First-principles data

## ordered Ga$_{1.5}$Al$_{0.5}$S$_{3}$ (space group No. 146)
DFT-PBEsol results
remark: without LO-TO splitting
top zone-centre optical mode: 381 cm-1

## MoS2, sheet, +4% biaxial strain in its plane
DFT-PBE results
remark: without LO-TO splitting
top zone-centre optical mode: 437 cm-1

## NiRu2 (space group P-3m1)
DFT-PBEsol results
remark: without LO-TO splitting
top zone-centre optical mode: 259 cm-1

## ordered Sn$_{0.5}$Ge$_{0.5}$O$_{2}$ (space group No. 65), sheared by +0.75% between the [100] and [001] axes
rigid-ion Morse (force field) results
remark: without LO-TO splitting
top zone-centre optical mode: 918 cm-1

## ordered Ge$_{0.25}$Si$_{0.75}$ (space group No. 11), 4.5 GPa
Tersoff (force field) results
remark: without LO-TO splitting
top zone-centre optical mode: 561 cm-1
experimental value: Ge0.25Si0.75 (diamond-type random alloy, Fd-3m): highest zone-centre phonon 502 cm⁻¹ (film, 300 K, Raman scattering)

## ordered Mg$_{0.5}$Zn$_{0.5}$O (space group No. 156), -1.5% biaxial strain parallel to (0001)
DFT-PBEsol results
remark: without LO-TO splitting
top zone-centre optical mode: 549 cm-1

## 4H-germanium (space group No. 194), -3% biaxial strain parallel to (0001)
DFT-PBEsol results
remark: without LO-TO splitting
top zone-centre optical mode: 302 cm-1
experimental value: unstrained Ge (diamond, Fd-3m): highest zone-centre phonon 300.7 cm⁻¹ (single crystal, 298 K, Raman scattering)

## AlBaSi (space group No. 187), (0001) biaxial strain, ε$_{∥}$ = -1.5%, ε$_{⊥}$ = 0
AM05 results
remark: without LO-TO splitting
top zone-centre optical mode: 449 cm-1